| formula | symmetry | measured | method | volume per atom [Å^3/atom] |
|---|---|---|---|---|
| Ag<sub>5</sub>InTe<sub>4</sub> | P-42m | - | r2SCAN+rVV10 | 28.2 |
| BiGaF<sub>8</sub> | P-1 | - | HSE06+D3 | 14.3 |
| Ag<sub>14</sub>In<sub>7</sub>Ga<sub>6</sub>IrO<sub>28</sub> | P-3 | - | r2SCANh | 13.3 |
| Sc<sub>3</sub>RhS<sub>6</sub> | F222 | - | r2SCAN+rVV10 | 20.0 |
| MgBe<sub>2</sub>(PO<sub>4</sub>)<sub>2</sub> | P-3 | - | PBE0 | 9.9 |
| magnesium telluride | P6<sub>3</sub>/mmc | MgTe (P63mc): volume = 33.00 Å³/atom (diffraction) | r2SCAN+rVV10 | 26.0 |
| In<sub>3</sub>AsSe<sub>3</sub> | R3m | - | r2SCAN+rVV10 | 28.5 |
| TiTa5Re10N24 | C2 | - | r²SCAN | 11.0 |
| Mg<sub>4</sub>Zn<sub>2</sub>As<sub>2</sub>Te<sub>3</sub> | I-4m2 | - | r2SCAN+rVV10 | 27.5 |
| MgSi<sub>4</sub>C<sub>4</sub>O | P3m1 | - | r2SCAN+rVV10 | 10.2 |
| Li<sub>3</sub>Au | Fm-3m | volume = 15.64 Å³/atom (diffraction) | r²SCAN | 15.3 |
| TlIn<sub>2</sub>Ga<sub>2</sub>O<sub>6</sub>(AsO<sub>4</sub>) | P-1 | - | r2SCAN+rVV10 | 12.8 |